Computed values

With HSE06, we obtain for CsNaBe2Cl6 in P1 a calculated E<sub>gap</sub> of 7.24 eV.
In experiments on TlSbSe2 (monoclinic, P21), the band gap is 0.82 eV (single crystal). Calculations on TlSbSe<sub>2</sub> in No. 227 with HSE06 yield a calculated E<sub>gap</sub> of 0.00 eV.
With r2SCAN+rVV10, we obtain for CaHgOBr<sub>2</sub> in No. 11 an atomic volume of 24.6 Å³ per atom.
With HSE06+D3, we obtain for NaLi2SF in P4/mmm a net magnetic moment μ of 0.00 Bohr magnetons per atom.
With PBEsol, we obtain for fluorite-type NiSi<sub>2</sub> an intrinsic (phonon-limited) resistivity along the easy transport direction at 300 K of 11.00 uOhm cm, a ratio of the largest to the smallest principal resistivity of 1.00 and a square-wire resistivity ρ (w = 8 nm, T = 300 K) of 21.5 uOhm cm.
Calculations on NbBeH (niobium beryllium hydride) in No. 63 with r2SCAN yield a volumetric mass density of 6.12 g/cm3, a signed distance to the hull of all other phases (positive above) of -94 meV per atom, a cohesive energy of the solid of 4.55 eV per atom and a density of states at the Fermi level of 0.13 per eV per atom.
With isotropic Eliashberg theory in PBEsol, we obtain for HfSb<sub>2</sub> (hafnium antimonide) in No. 140 a superconducting transition temperature from isotropic Eliashberg theory of 0.0 K.
Calculations on Hg<sub>3</sub>ZrTe<sub>2</sub>Br<sub>6</sub> in No. 186 (spin-paired calculation) with r2SCAN+rVV10 yield an atomic volume of 33.7 Å³ per atom.
Calculations on Zr3Bi in Pm-3n with the learned potential PET-MAD, at its own relaxed structure and not DFT's yield a MLIP-relaxed volume of 23.05 Å³ per atom, a formation energy ΔE<sub>f</sub> with structures relaxed and evaluated by a machine-learned interatomic potential of -0.355 eV per atom and an energy relative to competing phases from a machine-learning potential at its own optimized geometries of -43 meV per atom.
Calculations on CuZnGaTe<sub>3</sub> (copper zinc gallium telluride) in No. 20 with HSE06 yield a net magnetic moment μ of 0.00 Bohr magnetons per atom.
With r2SCAN, we obtain for Ti<sub>3</sub>Co<sub>5</sub>Ni<sub>15</sub>P<sub>6</sub> (titanium cobalt nickel phosphide) in No. 160 a calculated E<sub>gap</sub> of 0.00 eV.
With r2SCAN, we obtain for OsSi<sub>2</sub> (osmium silicide) in No. 139 (spin-paired calculation) an atomic volume of 13.3 Å³ per atom.
Calculations on PaRuSn in F-43m with r2SCAN (remark: the magnetic order is undecided) yield a maximum local magnetic moment of 0.22 Bohr magnetons, a J<sub>s</sub> of 0.11 T, a magnitude of the spin polarisation P at the Fermi energy of 26 % and an E(lowest non-FM order) − E(FM) of 2 meV per magnetic atom.
Measurements on Fe3Al (Fm-3m) find a formation enthalpy of -78 kJ/mol (assessed experimental data). With r2SCAN, we obtain for L12 Fe<sub>3</sub>Al a formation energy per atom of -0.17 eV per atom.
Calculations on ordered LiSn<sub>0.5</sub>Ge<sub>0.5</sub>O<sub>2</sub> in No. 8 with PBEsol yield a calculated minimum direct band gap of 2.76 eV.
Calculations on BaPb<sub>2</sub>P<sub>2</sub> (barium lead phosphide) in No. 164 with HSE06 yield a calculated minimum direct band gap of 0.55 eV.